DFT results

PBE+D3(BJ) gives TaBiSe4 (Cm) a minimum distance from Se to its nearest neighbors of 2.508 Å and a maximum distance from Se to its first-shell neighbors of 2.912 Å.
HSE06 gives BN (F-43m) a calculated minimum direct energy gap of 10.52 eV. In experiments on BN (hexagonal layered, P63/mmc), the smallest direct gap is 6.36 eV (film, 300 K, photocurrent excitation spectroscopy).
revTPSS predicts that IrCuAl6 (P-6m2) (at 10 GPa) has a calculated Eg of 0.00 eV.
PBE gives TiZrPb2O6 (P4/mmm) (relaxed from Pmmm) an atomic volume of 13.6 Å3/atom.
PBE predicts that TiBaTe2H2 (Pmm2) has a formation energy from the elements of -0.64 eV atom⁻¹.
PBE gives W4VC5 (P-6m2) (remark: doubtful: it includes the strain energy of another functional's geometry) a formation energy from the elements of -0.19 eV atom⁻¹.
PET-OMat-S+D3(BJ) (machine-learned potential) gives CuGaSSe (Cc) (at 2 GPa) an atomic volume of 19.5 Å3/atom.
HSE06@PBE gives Ge2Si (Imma) (sheared by +1.5% between the [001] and [100] axes) a calculated minimum direct energy gap of 0.933 eV.
PW91 gives LiNbO3 (C2/m) an energy difference ΔE with respect to the R-3c phase of 20.22 meV atom⁻¹.
PBE gives Pd3Fe2Mn (P4/mmm) a N(E) within ~0.2 eV of EF of 0.725 states/eV per atom, a DOS spin polarization near EF of -61.10 % and a highest spin moment of any atom of 3.800 μB.
PBE gives Hf2PbCaO6 (P4/mmm) (lattice fixed to that of CaPbTi2O6) (remark: doubtful) a mh* (harmonic average over directions) of 1.752 m₀.
HSE06@PBE gives a free-standing 2D crystal of MoSe2 (lattice fixed to that of MoS2) an ionization potential of 5.27 eV.
PBE gives LiPtSc2 (Fm-3m) a ρ of 6.715 g/cm³, a mean nearest-neighbour (NN) spacing of 2.862 Å, a unit-cell parameter a of 6.610 Å and an average nearest-neighbor distance at the 8-coordinate Li site of 2.862 Å.
PBEsol predicts that Mg3SSe2 (P3m1) has a calculated minimum direct energy gap of 2.565 eV.
AM05 predicts that TiSiO4 (F-43m) has an atomic volume of 20.8 Å3/atom.
PW91 predicts that HgCdTe2 (P3m1) (at 2 gigapascals) has an atomic volume of 34.8 Å3/atom.
LDA predicts that Pb2BiLiO6 (P4/mmm) (remark: doubtful: it includes the strain energy of another functional's geometry) has a formation energy from the elements of -1.11 eV atom⁻¹.
PBE0@PBE gives alpha-SnSe (Pnma) (biaxially strained by -0.8% in the (100) plane) a calculated Eg of 1.51 eV. Experimentally, unstrained SnSe (orthorhombic GeS type, Pnma) has a band gap of 0.9 eV.
PBE gives NiFe (R-3m) a unit-cell parameter a of 2.512 Å, a c-axis lattice parameter of 12.40 Å, a ρ of 8.416 g/cm³, a mean nearest-neighbour (NN) spacing of 2.512 Å and a minimum pair distance r_min around Ni sites of 2.512 Å. Measurements on NiFe (tetrataenite, P4/mmm) find a density of 8.275 g/cm³ (calculated from cell).
PBEsol gives SnIn3Cu4 (Pmm2) a N(E) within ~0.2 eV of EF of 0.334 states/eV per atom.
GFN1-xTB (tight binding) gives 6H-SiC (P63mc) (initially P63mc, polymorph 2) a calculated Eg of 2.27 eV. Experimentally, it has a band gap of 3.02 eV (6H).
PW91 predicts that rutile SnO2 ((001) biaxial strain, ε∥ = +3%, ε⊥ = 0) (remark: without LO-TO splitting) has a highest Γ-point phonon frequency of 633 cm⁻¹. Experimentally, unstrained SnO2 (rutile (cassiterite), P42/mnm) has a highest zone-centre phonon of 773 cm⁻¹ (Raman).
MACE-MPA-0 (machine-learned potential) predicts that MnCrO4 (Cmmm) has a bulk modulus K of 206 GPa.
PET-MAD-S 1.6+D3(BJ) (machine-learned potential) gives Ge3N4 (I-43d) an atomic volume of 11.1 Å3/atom.
PET-OMat-S (machine-learned potential) gives MnS2 (Pnma) (remark: doubtful: it relaxed to a cell whose proportions differ from the given one's by over 8%) an atomic volume of 17.4 Å3/atom. Measurements on MnS2 (Pa-3) find a volume of 18.76 Å³/atom (diffraction).
PBE+D3(BJ) gives K2GeBr6 (P4/mnc) (remark: doubtful) a mh* (harmonic average over directions) of 1.193 m₀.
PBEsol gives rock-salt LaS (Fm-3m) a calculated Eg of 0.00 eV. As measured, it has a band gap of 0 eV (a metal, no gap).
PET-OMat-S (machine-learned potential) predicts that NiPtFe (P3m1) has a Voigt–Reuss–Hill shear modulus of 83.63 GPa, a Young's modulus E in the Hill approximation of 219.4 GPa, a stiffness matrix element C11 of 332.3 GPa, a stiffness matrix element C12 of 143.2 GPa, a stiffness matrix element C13 of 112.5 GPa and a stiffness matrix element C33 of 346.6 GPa.
PET-MAD-S 1.6 (machine-learned potential) gives KLiNb2O6 (C2) (+2.4% biaxial strain in the (001) plane, other dimensions held) an energy relative to the unstrained structure of 11.22 meV atom⁻¹ and a mean biaxial stress (tension positive) of 5.133 GPa.
r2SCAN gives MoTaN (P3m1) (remark: doubtful: it includes the strain energy of another functional's geometry) a formation energy from the elements of -0.51 eV atom⁻¹.
PBE predicts that MnK2PI (Ima2) (biaxially strained by +2% in the (100) plane) (remark: not the ground state) has a highest spin moment of any atom of 3.971 μB, an energy relative to the unstrained structure of 2.705 meV atom⁻¹ and a mean biaxial stress (tension positive) of 0.602 GPa.
PBE+rVV10L gives Sc2YN3 (C2/c) (remark: doubtful: it includes the strain energy of another functional's geometry) a formation energy from the elements of -1.89 eV atom⁻¹.